{"formula": "B2 N3 Sc1", "sg": "C2/m", "xc": "SevenNet-l3i5 (machine-learned potential)", "remark": "doubtful: it includes the strain energy of another functional's geometry", "ΔEf [eV atom⁻¹]": -1.0}
{"formula": "In1 Se1", "case": "two-dimensional structure", "xc": "DFT-PBEsol", "ΔEf [eV atom⁻¹]": -0.5}
{"formula": "N2 Se1 Ti2", "sg": "Cmc2_1", "xc": "DFT-PBEsol", "ΔEf [eV atom⁻¹]": -1.2}
{"formula": "alpha-GeTe", "xc": "optB88-vdW", "ΔEf [eV atom⁻¹]": -0.1, "measured": "formation enthalpy = -49.5 kJ/mol (powder, 298 K)"}
{"formula": "N4 Nb1 Ta2 Ti1", "sg": "R3m", "xc": "DFT-r2SCAN", "ΔEf [eV atom⁻¹]": -1.3}
{"formula": "As1 Mn1", "sg": "P6_3/mmc", "case": "initial space group P63/mmc", "xc": "DFT (LDA)", "ΔEf [eV atom⁻¹]": -0.2, "measured": "formation enthalpy = -57.3 kJ/mol (kaneite, single crystal, 298.15 K)"}
{"formula": "rock-salt PbSe", "sg": "Fm-3m", "xc": "PW91", "ΔEf [eV atom⁻¹]": -0.6, "measured": "formation enthalpy = -0.5332 eV/atom (298 K)"}
{"formula": "Ba1 O6 Sr1 Ti2", "sg": "Amm2", "xc": "DFT-PBEsol", "ΔEf [eV atom⁻¹]": -3.2}
{"formula": "B4 V1 Zr3", "sg": "Pm", "xc": "DFT-PBE", "ΔEf [eV atom⁻¹]": -0.7}
{"formula": "K1 La1 O6 Sn2", "sg": "P4/mmm", "xc": "DFT (LDA)", "remark": "doubtful: it includes the strain energy of another functional's geometry", "ΔEf [eV atom⁻¹]": -2.3}
{"formula": "Fe5 In5 Sc1 Zr4", "sg": "R3m", "xc": "DFT-PBE", "ΔEf [eV atom⁻¹]": 0.1}
{"formula": "Hf1 Mo1 N2", "sg": "P-6", "xc": "DFT-PBEsol", "ΔEf [eV atom⁻¹]": -1.3}
{"formula": "Tl2ZnBr4", "sg": "P21", "xc": "TPSS", "remark": "doubtful: it includes the strain energy of another functional's geometry", "ΔEf [eV atom⁻¹]": -0.9}
{"formula": "Ba3 Hf2 O9 Zr1", "sg": "P4/mmm", "xc": "PW91", "remark": "doubtful: it includes the strain energy of another functional's geometry", "ΔEf [eV atom⁻¹]": -3.5}
{"formula": "Al3 Ga1 In2 N6", "sg": "Cm", "xc": "TPSS", "remark": "doubtful: it includes the strain energy of another functional's geometry", "ΔEf [eV atom⁻¹]": -0.7}
{"formula": "cubic BaTiO3", "xc": "SevenNet-l3i5 (machine-learned potential)", "ΔEf [eV atom⁻¹]": -3.1, "measured": "BaTiO3 (P4mm): formation enthalpy = -1653 kJ/mol (298 K)"}
{"formula": "C2 Nb2 Ta1 V1", "sg": "Cm", "xc": "PET-OMAD-S (machine-learned potential)", "ΔEf [eV atom⁻¹]": -0.5}
{"formula": "ScBiO2S", "sg": "I4mm", "xc": "MACE-MPA-0 (machine-learned potential)", "ΔEf [eV atom⁻¹]": -2.0}
{"formula": "O3 Sb1 Tl1", "sg": "R-3", "xc": "MACE-MPA-0 (machine-learned potential)", "ΔEf [eV atom⁻¹]": -1.1}
{"formula": "Nb1 O4 Y1", "sg": "Cmmm", "xc": "LAK", "remark": "doubtful: it includes the strain energy of another functional's geometry", "ΔEf [eV atom⁻¹]": -3.3}
{"formula": "O1 Sn6", "sg": "P-31c", "xc": "r²SCAN+rVV10", "ΔEf [eV atom⁻¹]": -0.1}
{"formula": "Ca1 Mn4 O7 Pr1", "sg": "C2", "xc": "PBE+U", "ΔEf [eV atom⁻¹]": -2.4}
{"formula": "Co1 Cu1", "sg": "Cm", "xc": "DFT-PBEsol", "ΔEf [eV atom⁻¹]": 0.1}
{"formula": "CoAg", "sg": "P63/mmc", "case": "spins ferromagnetic", "xc": "DFT-PBE", "ΔEf [eV atom⁻¹]": 0.4}
{"formula": "Co5 Cu1 Te8", "sg": "F-43m", "xc": "PET-OMat-S (machine-learned potential)", "ΔEf [eV atom⁻¹]": -0.2}
{"formula": "ordered SnSe0.5Te0.5", "sg": "P4/mmm", "xc": "DFT-PBEsol", "ΔEf [eV atom⁻¹]": -0.3}
{"formula": "Au2 Co1 Ni1 Sn4", "sg": "C2/m", "xc": "SCAN", "remark": "doubtful: it includes the strain energy of another functional's geometry", "ΔEf [eV atom⁻¹]": -0.2}
{"formula": "Al1 N6 Sc5", "sg": "P-3m1", "xc": "DFT-r2SCAN", "ΔEf [eV atom⁻¹]": -2.0}
{"formula": "Al1 Ga1 O6 Sc2", "sg": "R3", "xc": "DFT-PBEsol", "ΔEf [eV atom⁻¹]": -3.0}
{"formula": "ordered Sn0.5Ge0.5O", "sg": "Pmn2_1", "xc": "DFT (LDA)", "remark": "doubtful: it includes the strain energy of another functional's geometry", "ΔEf [eV atom⁻¹]": -1.4}
{"formula": "Si5 Sn1", "sg": "P3m1", "xc": "PET-MAD-S 1.6 (machine-learned potential)", "ΔEf [eV atom⁻¹]": 0.1}
{"formula": "O5 Ta2", "sg": "Cmmm", "case": "Cmmm starting structure", "xc": "DFT-PBE", "ΔEf [eV atom⁻¹]": -2.9, "measured": "O5 Ta2 (phase not stated): formation enthalpy = -2100 kJ/mol (298 K)"}